Calculated properties

We ran DFT-PBEsol on NaBS2 (sodium metathioborate) in P21/c (biaxially strained by +0.75% in the (001) plane) and found that its theoretical lowest direct band-gap energy E_dir is 2.031 eV. We ran DFT-PBE on ordered HgSe0.25Te0.75 in P-43m (-3.6% strain along the [111] axis, no transverse cell relaxation) and found that its E(ε) − E(0) is 8.498 meV/atom and its uniaxial stress (+ tensile, − compressive) is -2.144 GPa. We ran DFT-PBEsol on LiIr in P-6m2 (+4.5% shear strain between [0001] and [11-20]) and found that its density of states within about 0.2 eV of the Fermi energy is 0.636 states/eV per atom, its E(ε) − E(0) is 2.262 meV/atom and its τ is 1.204 GPa. We ran CHGNet 0.3.0 (machine-learned potential) on Hf2SeSF4 in P4/mmm (applied [001]–[110] shear of +3.6%) and found that its E(ε) − E(0) is 1.737 meV/atom and its τ is 0.686 GPa. When Y5Ga2N7 in R3m (on the lattice of In5Ga2N7) is calculated with DFT (LDA) (remark: doubtful), the hole conductivity effective mass (directional harmonic mean) is 5.826 m_0. When HgZnSTe in R3m (at 4 GPa) is calculated with DFT (r2SCAN), the volume per atom is 25.4 Å3/atom. When BrF3 (bromine trifluoride) in Cmc21 is calculated with r²SCAN+D3(BJ), the hole conductivity effective mass (directional harmonic mean) is 2.090 m_0. We ran PBE+D3(BJ) on VMoS2Se2 in P3m1 (biaxially strained by +0.75% in the (0001) plane) and found that its net magnetization is 0.13 μ_B/atom. When hafnium tantalum nitride (Hf5TaN6) in Amm2 is calculated with SevenNet-0 (machine-learned potential), the lowest ω_opt(Γ) (< 0 if imaginary) is 74.67 cm-1. When ordered Mg0.5Zn0.5S0.5Se0.5 in P3m1 (biaxially strained by +2% in the (0001) plane) is calculated with HSE06@PBE, the theoretical energy gap is 2.57 eV. We ran MACE-MPA-0+D3(BJ) (machine-learned potential) on rutile-type zirconium oxide (biaxially strained by -1% in the (001) plane) and found that its volume per atom is 13.0 Å3/atom. Measurements on unstrained ZrO2 (P21/c) find a volume of 11.72 Å³/atom (diffraction). We ran PET-MAD-S 1.6+D3(BJ) (machine-learned potential) on ordered La2Hf0.5Ti1.5O7 in R-3m (biaxially strained by -1.2% in the (0001) plane) and found that its volume per atom is 12.9 Å3/atom. We ran PBE+U on K2CdCoF6 in C2 and found that its net magnetization is 0.30 μ_B/atom. We ran rev-vdW-DF2 on ordered WS0.75SeTe0.25 in P3m1 (P = 0.5 GPa) and found that its volume per atom is 19.9 Å3/atom. We ran vdW-DF-cx on hexagonal Ni2In in P63/mmc (P = 10 GPa) and found that its volume per atom is 12.9 Å3/atom. Experiment gives Ni2In (P63/mmc) at ambient pressure a volume of 13.56 Å³/atom (diffraction). We ran DFT (r2SCAN) on a 2D sheet of GeSb2Se2Te2 and found that its average two-dimensional elastic modulus E2D is 84.39 N/m. We ran DFT-PBEsol on NaAuC2N2 in R-3 (biaxially strained by +0.5% in the (0001) plane) and found that its volume per atom is 17.1 Å3/atom. When potassium strontium cobalt fluoride (K2SrCo2F8) in R-3m is calculated with PBE+U, the a-axis lattice constant is 6.152 Å and the c-axis lattice parameter is 20.85 Å. When silver copper manganese arsenide (AgCuMn2As2) in Pm (+1.5% [100] uniaxial strain) is calculated with DFT-PBE, the density of states within about 0.4 eV of the Fermi energy is 0.450 states/eV per atom, the maximum local spin moment is 3.451 μB, the E(ε) − E(0) is 0.659 meV/atom and the uniaxial stress (+ tensile, − compressive) is 1.091 GPa. When calcite-type ScBO3 in R-3c is calculated with DFT-PBE, the volume per atom is 10.2 Å3/atom. Experimentally, ScBO3 (R-3c) has a volume of 9.93 Å³/atom (diffraction). When ZnSnN2 in P-6m2 is calculated with DFT (LDA), the heat of formation is 0.40 eV/atom. We ran DFT (r2SCAN) on La2AsF2Cl in P4mm and found that its heat of formation is -3.15 eV/atom. When NiAl2 in I4/mmm is calculated with DFT (r2SCAN), the lowest ω_opt(Γ) (< 0 if imaginary) is 210.4 cm-1. We ran DFT-PBEsol on WMoN2 in Pmm2 (+2% uniaxial strain along [100]) and found that its average electron speed at the Fermi level is 5.341 10⁵ m/s.